Simulation summary

compound & space group & system & functional & remark & result & experimental value \\
\hline
Ga$_{3}$NAs$_{2}$ & P3m1 & - & GGA-PBE & - & near-Fermi-level density of states (DOS, window half-width ≈ 0.2 eV) 0.104 states/eV per atom; shear modulus (VRH average) 34.97 GPa; Young's modulus (Voigt–Reuss–Hill average) 90.44 GPa; C$_{11}$ 112.4 GPa; C$_{12}$ 58.09 GPa; C$_{13}$ 38.93 GPa & - \\
BaNi2As2 & C2/m & -0.8% biaxial strain in the (001) plane & WC & - & near-Fermi-level density of states (DOS, window half-width ≈ 0.2 eV) 0.689 states/eV per atom & - \\
WTiSe$_{4}$ & - & 2D slab & optB88-vdW & - & near-Fermi-level density of states (DOS, window half-width ≈ 0.2 eV) 0.510 states/eV per atom & - \\
bcc In & - & - & GGA-PBE & - & near-Fermi-level density of states (DOS, window half-width ≈ 0.2 eV) 0.476 states/eV per atom; average Fermi velocity 14.48 10⁵ m/s & - \\
Bi$_{2}$Se & I4$_{1}$/amd & under uniaxial strain of +1.5% in the [001] direction, other dimensions fixed & GGA-PBEsol & doubtful & near-Fermi-level density of states (DOS, window half-width ≈ 0.2 eV) 0.430 states/eV per atom & - \\
Hf$_{4}$Nb$_{3}$ & Imm2 & - & r2SCAN+rVV10 & - & near-Fermi-level density of states (DOS, window half-width ≈ 0.2 eV) 1.225 states/eV per atom & - \\
NbSiAs & P4/nmm & - & GGA-PBEsol & - & near-Fermi-level density of states (DOS, window half-width ≈ 0.2 eV) 0.198 states/eV per atom; shear modulus (VRH average) 101.2 GPa; Young's modulus (Voigt–Reuss–Hill average) 252.5 GPa; C$_{11}$ 302.4 GPa; C$_{12}$ 106.4 GPa; C$_{13}$ 86.06 GPa & - \\
YSi2 & P6/mmm & - & GGA-PBEsol & - & near-Fermi-level density of states (DOS, window half-width ≈ 0.2 eV) 0.609 states/eV per atom; average Fermi velocity 6.677 10⁵ m/s; melting point 1415 K & YSi2 (phase not stated): melting point = 1520 °C, or 1793 K \\
TiTaAl$_{6}$ & C2/m & -2% (001) biaxial strain & GGA-PBEsol & - & near-Fermi-level density of states (DOS, window half-width ≈ 0.2 eV) 0.317 states/eV per atom; strain energy 10.77 meV per atom; mean in-plane stress σ$_{∥}$ (positive = tensile) -5.628 GPa & - \\
TaGaP & P$\bar{6}$2m & ε_[0001] = +1.5%, uniaxial & GGA-PBEsol & - & near-Fermi-level density of states (DOS, window half-width ≈ 0.2 eV) 0.481 states/eV per atom; strain energy 1.156 meV per atom; σ$_{uniaxial}$ (tensile > 0) 1.766 GPa & - \\
HfMoN2 & P63/mmc & at 4 GPa & revPBE+SOC & - & near-Fermi-level density of states (DOS, window half-width ≈ 0.2 eV) 0.532 states/eV per atom & - \\
Heusler Ni$_{2}$FeSi & Fm$\bar{3}$m & - & GGA-PBE & - & near-Fermi-level density of states (DOS, window half-width ≈ 0.2 eV) 0.781 states/eV per atom; average Fermi velocity 3.505 10⁵ m/s; spin polarization near the Fermi level -41.34 %; shear modulus (VRH average) 27.85 GPa; Young's modulus (Voigt–Reuss–Hill average) 79.67 GPa; C$_{11}$ 190.9 GPa & - \\
Mn$_{2}$InB$_{2}$ & Cmmm & using the Mn$_{2}$AlB$_{2}$ cell parameters & GGA-PBE & - & near-Fermi-level density of states (DOS, window half-width ≈ 0.2 eV) 0.689 states/eV per atom & - \\
Ba2CuTlO5 & P4/mmm & - & PBE+D3 & doubtful & near-Fermi-level density of states (DOS, window half-width ≈ 0.2 eV) 0.595 states/eV per atom & - \\
CrB2 & P6/mmm & on the lattice of MoB2 & BLYP & - & near-Fermi-level density of states (DOS, window half-width ≈ 0.2 eV) 0.652 states/eV per atom; average Fermi velocity 2.307 10⁵ m/s; spin polarization near the Fermi level 69.18 %; largest atomic spin magnetic moment 2.106 μ_B & unstrained CrB2 (hexagonal C32 (AlB2-type), P6/mmm): ordered moment = 0.5 μB (single crystal, for Cr, neutron scattering) \\
Cr$_{3}$Mn$_{3}$Zn$_{2}$C$_{2}$ & P$\bar{4}$m2 & - & GGA-PBE & - & near-Fermi-level density of states (DOS, window half-width ≈ 0.2 eV) 0.851 states/eV per atom; spin polarization near the Fermi level 20.53 %; largest atomic spin magnetic moment 2.083 μ_B & - \\
ZrOHCl & Pmm2 & -0.8% (001) biaxial strain & GGA-PBE & - & near-Fermi-level density of states (DOS, window half-width ≈ 0.2 eV) 0.590 states/eV per atom; average Fermi velocity 2.176 10⁵ m/s; strain energy 1.211 meV per atom; mean in-plane stress σ$_{∥}$ (positive = tensile) -1.487 GPa & - \\
Cu$_{2}$In$_{3}$ & C2/m & at 7.5 GPa & r2SCAN+D3(BJ) & - & near-Fermi-level density of states (DOS, window half-width ≈ 0.2 eV) 0.306 states/eV per atom & - \\
AuAg & R$\bar{3}$m & atoms initially in the CuPt-type arrangement & SCAN & - & near-Fermi-level density of states (DOS, window half-width ≈ 0.2 eV) 0.271 states/eV per atom; average Fermi velocity 13.80 10⁵ m/s & - \\
vacancy-ordered double perovskite Cs2WCl6 & Fm-3m & - & revPBE & - & near-Fermi-level density of states (DOS, window half-width ≈ 0.2 eV) 1.594 states/eV per atom & - \\
NiSe & - & sheet & GGA-PBE & - & near-Fermi-level density of states (DOS, window half-width ≈ 0.2 eV) 1.270 states/eV per atom & - \\
SbAl$_{2}$PAs$_{2}$ & Imm2 & - & PBEsol+D3(BJ) & doubtful & near-Fermi-level density of states (DOS, window half-width ≈ 0.2 eV) 0.168 states/eV per atom & - \\
Ag$_{3}$In & Pm$\bar{3}$m & using the Mg$_{3}$In cell parameters & WC & - & near-Fermi-level density of states (DOS, window half-width ≈ 0.2 eV) 0.380 states/eV per atom; average Fermi velocity 10.68 10⁵ m/s & - \\
HfZrN & Cmmm & ε_[010] = +2%, uniaxial & WC & - & near-Fermi-level density of states (DOS, window half-width ≈ 0.2 eV) 0.477 states/eV per atom & - \\